{"formula": "In4TeSeS2", "case": "sheet, +1% uniaxial strain in its plane, at right angles to a shortest lattice vector", "xc": "GGA-PBEsol", "remark": "doubtful", "electron affinity χ [eV]": 4.47}
{"formula": "CrOBr", "case": "sheet, +1.5% biaxial strain in its plane", "xc": "GGA-PBEsol", "VBM depth below vacuum [eV]": 5.28}
{"formula": "trigonal Se", "sg": "#152", "case": "sheared by +3.6% between the [0001] and [11-20] axes", "xc": "HSE06@PBE", "theoretical electronic band gap [eV]": 0.88, "measured": "unstrained Se (P3121): band gap = 1.8 eV (298 K)"}
{"formula": "monoclinic K2BiCPO7", "sg": "#11", "xc": "GGA-PBEsol", "remark": "doubtful", "hole effective mass mh* harmonically averaged over directions [m₀]": 1.492}
{"formula": "Zr2FeB2", "sg": "P4/mbm", "case": "+1.2% shear strain between [001] and [100]", "xc": "GGA-PBE", "net spin moment [μB/atom]": 0.06}
{"formula": "trigonal Ga2NP", "sg": "#156", "xc": "PET-OMat-S (machine-learned potential)", "volume per atom [Å³/atom]": 16.1}
{"formula": "CsCdBr3", "sg": "P63/mmc", "case": "+1% uniaxial strain along [0001]", "xc": "PBE+D3(BJ)", "volume per atom [Å³/atom]": 34.8, "measured": "unstrained CsCdBr3 (P63mc): volume = 34.87 Å³/atom (293 K, diffraction)"}
{"formula": "hexagonal CsBa2PI2", "sg": "#187", "case": "sheared by +3.38% between the [0001] and [11-20] axes", "xc": "r²SCAN", "E_strain [meV/atom]": 2.027, "τ [GPa]": 0.428}
{"formula": "Ir2CoPtAl4", "sg": "Cmmm", "xc": "MACE-MPA-0 (machine-learned potential)", "ΔEf [eV per atom]": -0.85}
{"formula": "corundum-type In2O3", "sg": "#167", "xc": "HSE", "theoretical electronic band gap [eV]": 2.75, "measured": "optical gap = 3.7 eV (corundum (α))"}
{"formula": "orthorhombic Tl4AgInH8", "sg": "#65", "xc": "LDA", "ΔEf [eV per atom]": 0.33}
{"formula": "wurtzite LiCl", "case": "under biaxial strain of -1.6% in the (0001) plane", "xc": "GGA-PBEsol", "lattice parameter along the a axis [Å]": 3.820, "lattice parameter c [Å]": 6.273, "volumetric mass density [g/cm³]": 1.776, "average nearest-neighbor distance ⟨dNN⟩ [Å]": 2.340, "minimum first-shell coordination distance d_min of Li [Å]": 2.340, "longest center-to-vertex distance in the Li coordination polyhedron [Å]": 2.355, "measured": "LiCl (P63mc): a = 3.852, c = 6.118 Å (film, 223 K, powder X-ray diffraction); unstrained LiCl (rock salt, Fm-3m): density = 2.074 g/cm³ (300 K, X-ray density)"}